Benchmark for NaAlSi (P4/nmm)

Lattice constant a: calculated: PBEsol 4.106 Å; r2SCAN 4.107 Å; LDA 4.069 Å; PBE 4.133 Å | lab: 4.122 Å (anti-PbFCl type, single crystal, single-crystal XRD); 4.125 Å (tetragonal anti-PbFCl type, single crystal, single-crystal X-ray diffraction); 4.135 Å (diffraction); 4.119 Å (polycrystal)
Lattice constant c: calculated: LDA 7.187 Å; r2SCAN 7.308 Å; PBE 7.348 Å; PBEsol 7.297 Å | lab: 7.362 Å (polycrystal); 7.363 Å (anti-PbFCl type, single crystal, single-crystal XRD)
Debye temperature: calculated: SevenNet-l3i5 (machine-learned potential) 319.9 K; PBEsol 379.2 K; PET-OMAD-S (machine-learned potential) 387.1 K; r2SCAN 439 K | lab: 385 K (tetragonal anti-PbFCl type, calorimetric, low-temperature heat capacity)